Calculated properties

orthorhombic NbAu2 (#71)
functional: TM
computed band gap: 0.00 eV

orthorhombic HfNbLiCuSn4 (#25)
functional: r²SCAN
computed band gap: 0.00 eV

monoclinic Y3Ru2Zn4 (#12)
functional: GGA-PBEsol
computed band gap: 0.00 eV

monoclinic C6H8N2O4 (#14)
functional: HSE06+D3(BJ)
computed band gap: 4.63 eV

monoclinic YScSe2O6F2 (#6), (010) in-plane biaxial strain of +0.8%
functional: r²SCAN
computed band gap: 4.17 eV

orthorhombic AgCu2Al4 (#65)
functional: WC
computed band gap: 0.00 eV

orthorhombic Ca3GeO (#74), +2% axial strain along [100] at fixed cross-section
functional: HSE
computed band gap: 0.57 eV
experimental value: unstrained Ca3GeO (Imma): band gap = 0.8 eV (powder, diffuse reflectance)

Mn3WO6 (R-3), -1.5% uniaxial strain along [11-20]
functional: Hartree-Fock
remark: not the ground state
computed band gap: 11.39 eV

triclinic Ga2TeSe2 (#1)
functional: GGA-PBEsol
computed band gap: 1.06 eV

tetragonal ordered AgAl0.5Ga0.5S2 (#121)
functional: CAM-B3LYP
computed band gap: 5.01 eV

C2H4N2S2 (P21/c), at 3 GPa
functional: vdW-DF2
computed band gap: 2.09 eV

rhombohedral Rb3TeO3F3 (#146)
functional: HSE
computed band gap: 4.61 eV

LiNbO3-type ZnTiO3 (#161), applied [0001]–[1-100] shear of +0.75%
functional: HSE
computed band gap: 4.61 eV
experimental value: unstrained ZnTiO3 (R-3): band gap = 3.06 eV

FeBi2PbO6 (R3), R3 order with 29% unlike pairs
functional: HSE
computed band gap: 0.00 eV

monoclinic PbTi3O7 (#11), -3% axial strain along [100] at fixed cross-section
functional: GFN1-xTB (tight binding)
computed band gap: 1.44 eV

orthorhombic Al3BP4 (#38)
functional: r²SCAN
computed band gap: 1.27 eV